wurtzite ZnSe (space group P63mc), +1% biaxial strain in the (0001) plane
functional: HSE06@PBE
theoretical band gap: 2.12 eV
expt.: unstrained ZnSe (wurtzite, P63mc): band gap 2.8 eV

cubic SrVO₃ (space group Pm-3m), ferromagnetic order
functional: r²SCAN
remark: doubtful
energy of formation: -3.06 eV per atom

C₄Si (space group R-3m)
functional: PBEsol
density: 3.360 g/cm³
mean distance to the nearest neighbour: 1.605 Å
lattice constant a: 2.758 Å
lattice constant c: 34.27 Å
mean distance from the C site to its 4 nearest neighbours: 1.676 Å

MoSeTe, freestanding sheet
functional: PBE
remark: doubtful
density of states within about 0.2 eV of the Fermi level: 0.214 states/eV per atom

La₂FeCoO₆ (space group P-1), +4.5% [100] uniaxial strain
functional: MACE-MPA-0 (machine-learned potential)
volume: 12.4 Å³ per atom

Ti4CoAlN2 (space group P-6m2), +3% uniaxial strain along [0001]
functional: r²SCAN
density of states within about 0.2 eV of the Fermi level: 0.752 states/eV per atom
energy relative to the unstrained cell: 9.613 meV/atom
uniaxial stress, positive in tension: 8.476 GPa

RuBi₂FeO₆ (space group C2/m)
functional: PBEsol
lattice constant a: 5.699 Å
lattice constant b: 5.326 Å
lattice constant c: 7.984 Å
density: 9.194 g/cm³
mean distance to the nearest neighbour: 2.012 Å
β of the conventional cell: 90.75 °

InAlP₂ (space group P3m1), constrained to the InGaP₂ lattice
functional: PBEsol
theoretical smallest direct gap: 1.071 eV
expt.: Al0.5In0.5P (alloy, F-43m): smallest direct gap 2.69 eV (film, 5 K)